Calculated properties

| Formula | Symmetry | System | Method | Work function Φ [eV] | experimental value |
|---|---|---|---|---|---|
| (001)-oriented Ti2TaAu2B4 surface | P2_1/m, monoclinic | - | r2SCAN | 4.42 | - |
| (102)-oriented KPt3Ga4 surface | P4/mmm, tetragonal | - | r2SCAN | 3.66 | - |
| (001)-oriented YTiSi surface | P4/nmm, tetragonal | - | r2SCAN | 2.81 | - |
| (101)-oriented Rh5Bi8 surface | C2/m, monoclinic | - | r2SCAN+rVV10 | 4.04 | - |
| (0001)-oriented Ti4Au3N2 surface | P6_3/mmc, hexagonal | - | r2SCAN | 4.22 | - |
| Y2RuCu | Fm-3m | (331) surface | r2SCAN | 3.14 | - |
| (310)-oriented TaAu12 surface | Im-3, cubic | - | r2SCAN | 5.13 | - |
| (110)-oriented Ni2ZnAl surface | Fm-3m, cubic | spin polarization neglected | r2SCAN | 4.87 | - |
| Ti2Mo2GaC3 | P63/mmc | (10-10) surface | r2SCAN | 4.10 | - |
| Cu6ZnO8 | Fm-3m | (110) surface | r2SCAN | 5.61 | - |
| (118)-oriented TaNi7P2 surface | I4/mmm, tetragonal | spin polarization neglected | r2SCAN | 4.97 | - |
| (331)-oriented ScHfOs2 surface | Fm-3m, cubic | - | PBEsol | 4.10 | - |
| (001)-oriented Y3Zr2Sn2Sb surface | P4/nmm, tetragonal | - | r2SCAN | 3.89 | - |
| (210)-oriented MgAuIn surface | F-43m, cubic | - | PBEsol | 4.11 | - |
| (021)-oriented Ba3NiZn2 surface | Cmcm, orthorhombic | spin polarization neglected | r2SCAN | 2.60 | - |
| (010)-oriented Hf3ReOsHg2 surface | Cmcm, orthorhombic | - | r2SCAN | 4.00 | - |
| WPt2 | Immm | (001) surface | r2SCAN | 5.52 | - |
| (11-22)-oriented Pr3Nd2Ge3 surface | P6_3/mcm, hexagonal | - | r2SCAN | 3.17 | - |
| Na5Bi4S9 | I4/mmm | (001) surface | r2SCAN+rVV10 | 5.11 | - |
| (0001)-oriented Hf3Tl2C2 surface | R-3m, rhombohedral | - | r2SCAN | 4.34 | - |
| (110)-oriented LaOs2B2 surface | Fddd, orthorhombic | - | r2SCAN | 4.27 | - |
| (103)-oriented CaAl4 surface | I4/mmm, tetragonal | - | r2SCAN | 4.20 | - |
| (0001)-oriented 1T-IrTe2 surface | - | - | r2SCAN+D4 | 5.10 | IrTe2 (P-3m1): work function = 5.3 eV (single crystal, (001) face, 298 K, photoemission secondary-electron edge) |
| (11-20)-oriented YSi2 surface | P6/mmm, hexagonal | - | LDA | 4.00 | YSi2 (phase not stated): work function = 3 eV |
| (30-31)-oriented LaNi2Rh3 surface | P6/mmm, hexagonal | spin polarization neglected | r2SCAN | 3.99 | - |
| NiPdTe | P4/nmm | (201) surface, no spin | r2SCAN+rVV10 | 4.72 | - |
| (10-2)-oriented AuAl surface | P2_1/c, monoclinic | - | r2SCAN | 4.57 | - |
| (131)-oriented Hf3Ti3C2N3 surface | P2_1/m, monoclinic | - | r2SCAN | 3.12 | - |
| (013)-oriented IrPd2Sb3 surface | Pnma, orthorhombic | - | r2SCAN | 4.64 | - |
| (116)-oriented V6TcRu surface | I4/mmm, tetragonal | - | r2SCAN | 4.36 | - |
| (010)-oriented K2Ba9Sn3O4 surface | Cmmm, orthorhombic | - | r2SCAN+rVV10 | 1.89 | - |
| (110)-oriented A15 Mo3Ir surface | - | - | r2SCAN | 4.30 | - |